Calculated properties

1. MgSnPbBr6 (P312), P = 2 GPa: PBEsol volume 29.5 Å3/atom
2. SnZrReSe6 (P3m1): rev-vdW-DF2 volume 23.8 Å3/atom
3. B2 PdAl: r2SCAN volume 14.2 Å3/atom
4. Ni2H (R-3m), +1% uniaxial deformation along [0001]: PBE volume 8.0 Å3/atom
5. Co3NiSi8 (I4/mmm), +1.5% uniaxial deformation along [110]: PET-OMat-S (machine-learned potential) volume 12.9 Å3/atom
6. CdO (P4/nmm): LDA volume 13.1 Å3/atom; vs observed: CdO (Fm-3m): volume = 12.94 Å³/atom (diffraction)
7. β′-AgZn (Pm-3m): PBE volume 16.1 Å3/atom; vs observed: volume = 15.72 Å³/atom (diffraction)
8. ordered Sn0.5Si0.5O2 (P2), -0.75% uniaxial deformation along [010]: PET-OMat-S (machine-learned potential) volume 15.7 Å3/atom
9. B2 FeRh: SCAN volume 13.4 Å3/atom; vs observed: volume = 13.41 Å³/atom (diffraction)
10. Zn6Sb3As (R-3m): r2SCAN volume 23.5 Å3/atom
11. CuPt-ordered GaP0.5As0.5, (0001) biaxial strain, ε = +2.25%: RPBE volume 24.0 Å3/atom
12. W2MoSi6 (C222), (010) biaxial strain, ε = -1.2%: LDA volume 12.9 Å3/atom
13. ScHf3 (P63/mmc), -0.8% uniaxial strain along [0001]: PBE volume 22.5 Å3/atom
14. AlB5N5P (P3m1): rev-vdW-DF2 volume 9.2 Å3/atom
15. ordered In0.375Ga0.625Sb (Pm), -0.5% uniaxial deformation along [001]: PBE volume 32.3 Å3/atom
16. simple cubic Bi: WC volume 33.8 Å3/atom; vs observed: Bi (R-3m): volume = 34.99 Å³/atom (4 K, diffraction)